Pt2Ni2CuRu3 (space group I4mm) / HSE / density of electronic states g(E) within roughly 0.2 eV on either side of the Fermi level 0.891 states/eV per atom
GeSe (space group P6_3/mmc) / HSE / density of electronic states g(E) within roughly 0.2 eV on either side of the Fermi level 0.045 states/eV per atom
C10Mn2O10 (space group C2/c) / HSE / calculated band gap E_g 3.83 eV
B2GaNSb2 (space group P3m1) / DFT-LDA / density of electronic states g(E) within roughly 0.2 eV on either side of the Fermi level 0.079 states/eV per atom
MnNi7 (space group Cmmm), using the MnPd7 cell parameters / optPBE-vdW / total magnetic moment per atom 1.05 μB per atom
Ge2Sn4Se5Te (space group P3m1) / PET-OMAD-S (machine-learned potential) (remark: without LO-TO splitting) / top zone-centre optical mode 169 cm⁻¹
ordered Mg0.5Hg0.5PbAs2 (space group I-4), biaxial ε_∥ = +1%, (001) plane / r²SCAN / a-axis length 6.256 Å / unit-cell edge length c 12.22 Å / D_calc 6.519 g/cc / mean nearest-neighbour distance 2.660 Å / distance from arsenic to the closest atom in its first coordination shell 2.631 Å / longest As bond length in the first coordination shell 2.728 Å
Al3CoIrNiZr3 (space group P-62c) / r²SCAN / volume 16.3 A^3/atom
ordered MgGe0.5Si0.5P2 (space group I-4) / PET-OMat-S (machine-learned potential) / volume 21.9 A^3/atom
AlRu9 (space group P-6m2) / SevenNet-0 (machine-learned potential) / compression modulus 268 GPa
Sc4Po3Te (space group Pm-3m) / GGA-PBEsol / lowest q = 0 optical phonon frequency ν_opt (minus sign if imaginary) -58.97 cm⁻¹
Co2InNb2 (space group P4/mbm), [100] axis strained uniaxially by +3% / r²SCAN / calculated band gap E_g 0.00 eV
O2V (space group C2/m) / MACE-MPA-0 (machine-learned potential) / compression modulus 150 GPa; vs measured: O2V (monoclinic M1, P21/c): bulk modulus 194 GPa (single crystal, 300 K, single-crystal XRD equation of state)
CaGePt2Zn (space group P4/nmm), using the CaPt2ZnSi cell parameters / HSE / density of electronic states g(E) within roughly 0.2 eV on either side of the Fermi level 0.367 states/eV per atom / elastic constant C11 140.7 GPa / elastic constant C12 79.77 GPa / elastic constant C13 135.6 GPa / elastic constant C33 202.7 GPa / elastic constant C44 41.21 GPa
GaNbRh6 (space group P4/mmm) / GGA-PBEsol / ΔH_f -0.45 eV/atom
InAl3BAs5 (space group R3m), +2.25% shear strain between [11-20] and [1-100] / SCAN / calculated band gap E_g 0.00 eV
Sb4Sc5Se (space group I4/m), +1.5% axial strain along [100] at fixed cross-section / DFT-LDA / density of electronic states g(E) within roughly 0.2 eV on either side of the Fermi level 0.297 states/eV per atom
BGaNSb (space group Cmm2), using the GaBNAs cell parameters / rVV10 / density of electronic states g(E) within roughly 0.2 eV on either side of the Fermi level 0.111 states/eV per atom
MoS6TiW (space group P3m1) / PBEsol+DMFT / calculated band gap E_g 0.00 eV
Zn2Ge2AsP2Sb (space group P1) / PET-MAD-S 1.6 (machine-learned potential) (remark: without LO-TO splitting) / top zone-centre optical mode 349 cm⁻¹
MnRh2Ge4 (space group P4/mmm) / r²SCAN / density of electronic states g(E) within roughly 0.4 eV on either side of the Fermi level 0.444 states/eV per atom / modulus of rigidity (Hill average) 32.00 GPa / Young's modulus (Voigt–Reuss–Hill average) 90.22 GPa / elastic constant C11 203.5 GPa / elastic constant C12 174.9 GPa / elastic constant C13 123.7 GPa
FK3O4W (space group P-43m) / r²SCAN / calculated smallest direct gap 5.128 eV
F6GeTe (space group R-3) / r²SCAN / m_e* 0.35 m_e
C4ScZr (space group P6/mmm) / GGA-PBEsol / elastic constant C33 312.2 GPa / elastic constant C44 146.4 GPa / VRH Poisson's ratio 0.356 / longitudinal sound speed in the polycrystalline material 7.978 km s⁻¹ / transverse acoustic velocity v_T in polycrystalline form 3.772 km s⁻¹ / Debye temperature derived from elastic moduli 617.7 K
ordered SrPt2Ga1.5Al0.5 (space group P-4m2), +2% axial strain along [001] at fixed cross-section / GGA-PBEsol / density of electronic states g(E) within roughly 0.2 eV on either side of the Fermi level 0.467 states/eV per atom / E_strain 3.340 meV atom⁻¹ / applied uniaxial stress (σ > 0 for tension) 2.906 GPa
CO2-III (space group Cmce) / HSE06+D3 / a-axis length 5.582 Å / cell length b 4.973 Å / unit-cell edge length c 6.564 Å / D_calc 1.604 g/cc / mean nearest-neighbour distance 1.162 Å / distance from carbon to the closest atom in its first coordination shell 1.162 Å; vs measured: CO2 (solid, Pa-3): density 1.565 g/cm³ (193 K)
ordered GaP0.875As0.125 (space group Fmm2) / GGA-PBEsol / volume 20.4 A^3/atom
Ga4Al4P5As3 (space group Pmm2), at 8 GPa / GGA-PBEsol / strong-absorption edge at α = 10 × 10⁴ cm⁻¹ 2.884 eV / R at 589 nm 32.31 % / real part of the complex refractive index at 589 nm 3.634 / k at 589 nm 0.052 / real part of the complex refractive index at 193 nm 1.379
Ca2In3MnS8 (space group R-3m) / r²SCAN / R at 589 nm 18.56 % / real part of the complex refractive index at 589 nm 2.492 / k at 589 nm 0.212 / real part of the complex refractive index at 193 nm 2.021 / k at 193 nm 1.709
OsTa4 (space group I4/m) / r2SCAN+rVV10 / volume 16.9 A^3/atom
Ag4Sc5Si (space group P4/mmm) / OFR2 / volume 19.2 A^3/atom
F5PtRb2 (space group P4/mmm) / PET-MAD-S 1.6 (machine-learned potential) / volume 19.6 A^3/atom